Computed values

At the HSE06@PBE level, T2-phase NaNbO₃ shows a calculated minimum direct band gap of 4.079 eV. Measurements on NaNbO3 (Pbcm) find a smallest direct gap of 4.45 eV (295 K, spectroscopic ellipsometry). At the PBE0@PBE level, BaSrZr₂O₆ in Cmmm, No. 65 shows a calculated bandgap of 5.74 eV.